cubic perovskite SrTiO3, (001) in-plane biaxial strain of +3% by r2SCAN meta-GGA -> computed bandgap energy 2.06 eV [measured: unstrained SrTiO3 (Pm-3m): band gap 3.2 eV (298 K)]
TaMo3S8 [Imm2] by PBE+D3(BJ) -> largest S–ligand distance in the first coordination shell 2.441 Å
MnRh3B2C2 [P-6m2] by revPBE -> computed bandgap energy 0.00 eV
NbWV2O8 [No. 35], (100) in-plane biaxial strain of +2.4% by DFT (PBE) -> electronic density of states near the Fermi level (within about 0.4 eV) 0.387 states/eV per atom, spin polarization ratio near the Fermi energy 24.89 %, largest atomic spin magnetic moment 1.645 Bohr magnetons
GaAl6As6Bi [No. 160] by MACE-MPA-0 (machine-learned potential) -> B0 71 GPa
orthorhombic tridymite (SiO2) [No. 20], uniaxially strained by +1.5% along [010] by DFT (PBEsol) -> cell volume per atom 15.6 Å³ per atom [measured: unstrained SiO2 (C2221): volume 15.08 Å³/atom (diffraction)]
HfV4N5 [Immm] by DFT (PBE) -> computed bandgap energy 0.00 eV
hexagonal La2O2S [P-3m1], -1.2% biaxial strain in the (11-20) plane by HSE06@PBE -> computed bandgap energy 4.28 eV
ZrSSe [No. 187] by optB88-vdW -> cell volume per atom 24.3 Å³ per atom
WSSe [No. 187], P-6m2 ordering, 0% unlike pairs by PBE+D3(BJ) -> cell volume per atom 18.6 Å³ per atom
BaSrCr2O6 [Fm-3m], +1% biaxial strain in the (001) plane by PET-OMat-S (machine-learned potential) -> energy relative to the unstrained structure 0.910 meV/atom, average in-plane normal stress (+ tensile, − compressive) 1.352 GPa
α-Sn [No. 227] by AM05 -> cell volume per atom 35.3 Å³ per atom [measured: volume 34.19 Å³/atom (diffraction)]
CaMgSeTe [No. 160] by PET-OMat-S (machine-learned potential) -> polycrystalline shear modulus in the Voigt-Reuss-Hill approximation 26.06 GPa, VRH Young's modulus 65.90 GPa, C11 79.04 GPa, C12 29.52 GPa, C13 30.35 GPa, C33 80.56 GPa
zincblende CdTe by r2SCAN meta-GGA -> Voigt-Reuss-Hill Poisson ratio ν_VRH 0.344, aggregate compressional wave velocity VP 3.236 km/s, transverse elastic wave velocity in the polycrystal 1.580 km/s, Debye temperature from elastic wave velocities 161.0 K [measured: Poisson's ratio 0.4, longitudinal speed of sound 3.08 km/s, transverse speed of sound 1.7 km/s (zincblende, 300 K), Debye temperature 162 K (cubic, 300 K)]
Hf3Mo3Sn2 [No. 155] by r2SCAN meta-GGA -> lattice parameter a 7.551 Å, cell parameter along the c axis 9.116 Å, crystallographic density Dx 11.74 g/cm³, avg. NN distance rNN 2.728 Å, minimum first-shell coordination distance d_min of Hf 2.659 Å, largest Hf–ligand distance in the first coordination shell 3.368 Å
Ti2CSn MAX phase [No. 194] by WC -> cell volume per atom 14.7 Å³ per atom
AlInN2 [R-3m] by TPSS -> average electron effective mass 0.17 m₀
Ta2WMoC4 [No. 38] by DFT (PBEsol) (remark: without LO-TO splitting) -> highest Γ-point phonon frequency 707 cm^-1
ordered Sn0.3Ge0.3Si0.4 [No. 44], uniaxially strained by +0.75% along [010] by DFT (PBE) -> largest Sn–ligand distance in the first coordination shell 2.802 Å, mean lateral strain ε_lat -0.199 %
Ge3C [No. 164] by DFT-LDA -> cell volume per atom 17.9 Å³ per atom
GeSi2N4 [No. 6] by MACE-MPA-0 (machine-learned potential) -> cell volume per atom 11.2 Å³ per atom
BaZnSe2 [R-3m], at 6 GPa by DFT (PBE) -> lattice parameter a 4.130 Å, cell parameter along the c axis 20.05 Å, crystallographic density Dx 6.066 g/cm³, avg. NN distance rNN 2.821 Å, avg. NN distance at the Zn site (6 neighbors) 2.715 Å
Li2Sn2O5 [Ccc2], +1% uniaxial strain along [010] by HSE06@PBE -> computed smallest direct gap 3.557 eV
SnSe2, 2D sheet, biaxially strained in plane by -1.2% by DFT (PBE) -> IP 5.93 eV